| formula | symmetry | system | measured | functional | remark | top zone-centre optical mode [cm-1] |
|---|---|---|---|---|---|---|
| Ga$_{5}$P$_{2}$Sb$_{3}$ | I-4m2 | - | - | PET-MAD-S 1.6 (machine-learned potential) | without LO-TO splitting | 338 |
| Ge$_{3}$Pb$_{6}$C | R3m | - | - | PET-OMAD-S (machine-learned potential) | without LO-TO splitting | 426 |
| BaSnF₄ | P4/mmm, No. 123 | - | BaSnF4 (P4/nmm): highest zone-centre phonon = 467 cm⁻¹ (powder, Raman at ambient pressure) | SevenNet-l3i5 (machine-learned potential) | without LO-TO splitting | 304 |
| CaMgRh$_{2}$Ge$_{2}$ | P-3m1 | - | - | GGA-PBEsol | without LO-TO splitting | 335 |
| CdHg$_{3}$ZnS$_{5}$ | R3m | - | - | GGA-PBEsol | without LO-TO splitting | 317 |
| As2S2Se | R-3m | - | - | vdW-DF-cx | without LO-TO splitting | 313 |
| scheelite-type CaMoO4 | I41/a | -1.5% uniaxial strain along [110] | unstrained CaMoO4 (scheelite, I41/a): highest zone-centre phonon = 880 cm⁻¹ (powder, Raman) | r²SCAN | without LO-TO splitting | 897 |
| VAuAl | P6$_{3}$/mmc | - | - | GGA-PBEsol | not the ground state; without LO-TO splitting | 322 |
| δ-Al$_{3}$Ni$_{2}$ | - | ε = -3% along [11-20], all other strain components zero | - | r²SCAN | without LO-TO splitting | 407 |
| Cs3RbAs4H4 | P1 | - | - | r²SCAN | without LO-TO splitting | 2036 |
| Ru$_{2}$Pt$_{3}$Ag | P4/mmm | in the unit cell of Ru$_{2}$Ni$_{3}$Ag | - | GGA-PBEsol | without LO-TO splitting | 313 |
| SnSi$_{8}$C | R3m | - | - | PET-OMat-S (machine-learned potential) | without LO-TO splitting | 724 |
| MgCd$_{2}$ZnTe$_{4}$ | R3m | - | - | GAM | without LO-TO splitting | 253 |
| Na2Mg2Si2O7 | P-31m | - | - | GGA-PBEsol | without LO-TO splitting | 1086 |
| Ca4GeS5 | I4 | - | - | r²SCAN | without LO-TO splitting | 258 |
| YIn$_{2}$AlN$_{4}$ | I-4 | - | - | r²SCAN | without LO-TO splitting | 646 |